According to an optimally tuned hybrid with spin-orbit coupling, K2AgP [Cmcm] has a theoretical band gap of 2.15 eV.
According to r2SCAN, tapiolite FeO$_6$Ta$_2$ has a largest atomic moment of 3.46 μB, a magnetisation of 0.00 T and a lead of parallel spins over the best other order of -3 meV per magnetic atom. In the lab, FeO6Ta2 (P42/mnm) shows an ordered moment of 4.08 μB (for Fe).
At the r2SCAN level, tetragonal MnFe$_2$Co$_3$ intermetallic [P4/mmm] shows an elongation of the equilibrium shape of 1, a flatness of the equilibrium shape of 1.1, a mean surface energy of the equilibrium shape of 2.71 J/m², a formation energy of a 5 nm particle of 0.017 eV per atom and a sphericity of the equilibrium shape of 0.96.
At the r2SCAN level, cubic BaBiKO$_6$W [F$\bar{4}$3m] shows a volume of 15.3 Å³/atom.
At the r2SCAN level, tetragonal Tb$_2$MgGa$_2$ intermetallic [P4/mbm] shows an energy of formation of -0.63 eV/atom.
At the r2SCAN level, monoclinic iron platinum antimonide FePt$_3$Sb$_8$ [P2/m] shows a net moment of 0.00 μB/atom.
According to r2SCAN, tetragonal sodium silver fluoride NaAg$_4$F$_5$ [I4/m] has an energy of formation of -1.51 eV/atom.
At the r2SCANh level, BiNb3O9 [P21] (no spin) shows a volume of 13.0 Å³/atom.
According to G0W0 with spin-orbit coupling, kyawthuite (BiO$_4$Sb) [C2/c] has a theoretical band gap of 4.41 eV.
At the r2SCAN level, the (111) face of cubic NaIn intermetallic [Fd$\bar{3}$m] shows a work function of 2.57 eV.
According to r2SCAN+rVV10, orthorhombic ClSTi [Pmmn] has a volume of 19.9 Å³/atom.
At the r2SCAN level, the (110) face of chalcopyrite CuInSe$_2$ shows a surface energy of 0.41 J/m2.
According to r2SCAN, the (101) face of monoclinic B$_5$Na$_3$O$_8$S [P2$_1$/c] has a surface energy of 0.58 J/m2.
According to r2SCAN, the (001) surface of Co4Al3Ge [Pmmm] has an adsorption energy of O by r2SCAN of -0.973 eV.
According to PBEsol, orthorhombic Ca$_2$In intermetallic [Pnma] has a volume of 30.9 Å³/atom. In the lab, it shows a volume of 32.53 Å³/atom (diffraction).
According to HSE06, cubic platinum tin selenide PtSnSe [P2$_1$3] has a complexity factor of the holes in HSE06 of 7.1, a hole mass in HSE06, in the lightest direction of 0.30 mₑ, a hole mass in HSE06, in the heaviest direction of 0.30 mₑ, a least vertical distance from the holes' band to the next, near its edge, in HSE06 of 0.35 eV, an assured complexity factor of the holes in HSE06 of 7.1 and an assured density-of-states mass of the holes in HSE06 of 1.11 mₑ.
At the r2SCAN level, the (021) face of orthorhombic Fe$_2$Co intermetallic [Cmcm] shows a surface energy of 2.85 J/m2.
According to HSE06, Ruddlesden–Popper Ba$_3$O$_7$Sn$_2$ has an energy of formation of -2.34 eV/atom.
At the r2SCAN, against HSE06's band edges level, interstitial Mg in AgCu2SbSe4 [I-42m] shows a defect's deepest level, from the nearer band edge of 0.06 eV.
At the r2SCAN+rVV10 level, triclinic F$_{36}$MnMo$_3$O$_4$Sb$_4$ [P1] shows a volume of 14.0 Å³/atom.
At the r2SCAN+rVV10 level, monoclinic Cl$_2$Se$_2$U [C2/m] shows an exfoliation energy of 14.4 meV/Å² and an exfoliation energy without the dispersion term of 2.76 meV/Å².
At the an estimate of Ce³⁺'s light (r2SCAN+U ΔSCF and a learned potential's force constants, scaled to measurement) level, monoclinic Lu$_2$O$_7$Si$_2$ [C2/m] shows an estimated energy of Ce³⁺'s 5d-4f emission of 3.35 eV.
At the r2SCAN level, tetragonal MgV$_4$Ru$_5$ intermetallic [P4/mmm] (remark: the magnetic order is undecided) shows a net moment of 0.15 μB/atom.
At the r2SCAN level, the (210) surface of TaSe4 [P4/mcc] shows a surface energy of 0.05 J/m2.
According to r2SCAN, for its lowest face, trigonal magnesium rhodium antimonide Mg$_2$Rh$_3$Sb [P$\bar{3}$m1] has a surface energy of 1.35 J/m² and a work function of 4.41 eV.
According to r2SCAN+rVV10, pyrochlore Hf$_2$La$_2$O$_7$ has an energy of formation of -3.90 eV/atom.
According to r2SCAN, Al2CS [I-42d] has an electronic permittivity by r2SCAN of 6.02.
According to r2SCAN, monoclinic Ba$_2$F$_2$O$_2$ [C2/m] has a theoretical band gap of 3.86 eV.
According to r2SCAN+rVV10, orthorhombic La$_3$Pt$_8$Ga$_3$ intermetallic [Immm] has a shear modulus of 29 GPa and a Young's modulus of 81 GPa.
At the RPBE level, the (110) face of cubic lithium copper silicide LiCu$_2$Si [Fm$\bar{3}$m] shows an adsorption energy of CO by RPBE of -0.49 eV.
At the r2SCAN level, monoclinic Cu$_2$SiTe$_3$ [Cc] shows a density of 5.73 g/cm³, an energy above competing phases of 23 meV/atom and a cohesive energy of 3.32 eV/atom. Experiment gives Cu2SiTe3 (cubic or tetragonal) a density of 5.47 g/cm³ (300 K).
At the r2SCAN level, the (101) face of monoclinic lithium tantalum oxide LiTa$_3$O$_8$ [P2$_1$/c] shows a surface energy of 1.15 J/m2.